Cs4Fe2S5 (cesium iron sulfide) (space group P-1, #2); r2SCAN+rVV10 (remark: without LO-TO splitting); highest zone-center phonon frequency: 376 cm-1
ZnIn2Te4 (space group I-42m); r2SCAN+rVV10 (remark: without LO-TO splitting); highest zone-center phonon frequency: 183 cm-1; vs experiment: ZnIn2Te4 (I-4): highest zone-centre phonon = 171 cm⁻¹ (far-infrared reflectivity)
LaBiAl2O6 (lanthanum bismuth aluminum oxide) (space group Imm2, #44); r²SCAN (remark: without LO-TO splitting); highest zone-center phonon frequency: 764 cm-1
Zn2P2S6 (zinc phosphorus trisulfide) (space group R-3, #148); r2SCAN+rVV10 (remark: without LO-TO splitting); highest zone-center phonon frequency: 564 cm-1; vs experiment: Zn2P2S6 (C2/m): highest zone-centre phonon = 578 cm⁻¹ (at room temperature, by Raman spectroscopy, on a single crystal)
TlYMo2O8 (space group P-3m1); r²SCAN (remark: has imaginary modes; without LO-TO splitting); highest zone-center phonon frequency: 969 cm-1
ZnBeTe2 (zinc beryllium telluride) (space group Pmc21, #26); r2SCAN+rVV10 (remark: without LO-TO splitting); highest zone-center phonon frequency: 470 cm-1
AgZnAlF6 (space group P-31c); r²SCAN (remark: without LO-TO splitting); highest zone-center phonon frequency: 649 cm-1
SrV2O2F8 (space group C2/m, #12); r2SCAN+rVV10 (remark: has imaginary modes; without LO-TO splitting); highest zone-center phonon frequency: 1116 cm-1
Fe3SnGe (iron tin germanide) (space group R-3m, #166); r²SCAN (remark: without LO-TO splitting); highest zone-center phonon frequency: 280 cm-1
CaHfWO6 (calcium hafnium tungsten oxide) (space group P-31c, #163); r²SCAN (remark: without LO-TO splitting); highest zone-center phonon frequency: 791 cm-1
SnGeF6 (space group Fm-3m, #225); r²SCAN (remark: has imaginary modes; without LO-TO splitting); highest zone-center phonon frequency: 622 cm-1
SrV2F12 (strontium vanadium fluoride) (space group P-4m2, #115); r2SCAN+rVV10 (remark: has imaginary modes; without LO-TO splitting); highest zone-center phonon frequency: 790 cm-1
Cs3BS3 (space group P21/c); r2SCAN+rVV10 (remark: without LO-TO splitting); highest zone-center phonon frequency: 809 cm-1
KAgO (potassium silver oxide) (space group I4/mmm, #139); r²SCAN (remark: without LO-TO splitting); highest zone-center phonon frequency: 502 cm-1
SrAg2Ta2O7 (strontium silver tantalum oxide) (space group Immm, #71); r²SCAN (remark: without LO-TO splitting); highest zone-center phonon frequency: 761 cm-1
Ca6RuO8 (calcium ruthenium oxide) (space group Fm-3m, #225); PBEsol+U (remark: without LO-TO splitting); highest zone-center phonon frequency: 551 cm-1